DFT results

Al2BiLaO6 in P-3m1 by DFT-PBEsol -> conduction-band effective mass 0.46 m0
MnCuO2 in P-1, uniaxial [100] strain of -2% by DFT-HSE06 -> net magnetic moment μ 0.00 μB per atom
SnCr7 in I4/mmm by DFT-PBEsol (remark: doubtful; without LO-TO splitting) -> maximum zone-center phonon frequency (no LO-TO splitting) 314 1/cm
SnZrLaKO6 in I-4, +1% equibiaxial strain in (110) by CHGNet 0.3.0 (machine-learned potential) -> strain energy per atom 2.390 meV/atom, average of the two in-plane principal stresses (tension taken as positive) 2.686 GPa
NiCo4 in Immm, -1.6% equibiaxial strain in (100) by BEEF-vdW -> DOS within ~0.2 eV of E_F 1.132 states/eV per atom, spin polarization near E_F -75.44 %, maximum local spin moment 1.700 μ_B, strain energy per atom 7.115 meV/atom, average of the two in-plane principal stresses (tension taken as positive) -6.568 GPa
Al2Se5 in C2/m, at p = 1.5 GPa by r2SCAN+D3(BJ) -> hole conductivity effective mass (directional harmonic mean) 0.774 m0
Ba2Pb4TiO8 in I4/mmm by DFT-PBEsol -> strong-absorption onset (α = 10 μm⁻¹) 2.227 eV, R(589 nm) 27.67 %, RI at 589 nm 3.160, k at 589 nm 0.412, RI at 193 nm 1.554, k at 193 nm 1.554
IrGe in F-43m by MACE-MPA-0 (machine-learned potential) -> volume per atom 20.9 Å³ per atom; vs expt.: IrGe (Pnma): volume 15.37 Å³/atom (diffraction)
Ba6ZrO8 in Fm-3m, +2.25% shear strain between [110] and [001] by DFT-PBEsol -> strain energy per atom 1.281 meV/atom, stress in shear 0.907 GPa
GaKGeO4 in I-4, -3% uniaxial deformation along [110], cell otherwise fixed by CHGNet 0.3.0 (machine-learned potential) -> strain energy per atom 3.381 meV/atom, σ_uniaxial (tensile > 0) -2.088 GPa
ordered In2.5Ga0.5Se4 in I-4 by DFT-HSE06 (remark: doubtful: it includes the strain energy of another functional's geometry) -> ΔH_f -0.54 eV/atom
In2PbCl2Br2 in C2/m, -1.2% biaxial strain in the (001) plane by DFT-HSE06 -> computed energy gap 2.28 eV